Simulation summary

Nb3CS2 [P-3m1], at 12 GPa by LAK → DOS within ~0.4 eV of EF 0.582 states/eV per atom
K3TaNb2O9 [Cm], +1% biaxial strain in the (100) plane by PBEsol → maximum first-shell bond length around oxygen 2.122 Å, ε⊥ (normal to the (100) plane) -0.773 %
columbite-type SnO2 by r2SCAN → calculated Eg 2.04 eV [experiment: SnO2 (Pbcn): band gap = 3.74 eV (film, optical transmission)]
tetragonal CdZnMg2O4 [P-4m2], +2% strain along the [110] axis, no transverse cell relaxation by PBEsol (remark: doubtful) → hole effective mass mh* harmonically averaged over directions 0.669 mₑ
orthorhombic IrRhO4 [Cmmm] by PET-OMat-S (machine-learned potential) → volume per atom 10.8 Å3/atom
bcc Hf, P = 2 GPa by revPBE → DOS within ~0.2 eV of EF 1.953 states/eV per atom, mean Fermi speed 3.834 10⁵ m/s, elastic modulus C11 74.86 GPa, elastic modulus C12 119.6 GPa, elastic modulus C44 55.46 GPa
Y2VN2O2 [P-6m2], at 2.5 GPa by PBE → DOS within ~0.2 eV of EF 0.446 states/eV per atom, spin polarization near the Fermi level 83.25 %, maximum local spin moment 0.585 Bohr magnetons
ZrMoN2 [P-3m1] by optB86b-vdW → DOS within ~0.2 eV of EF 0.331 states/eV per atom, mean Fermi speed 3.506 10⁵ m/s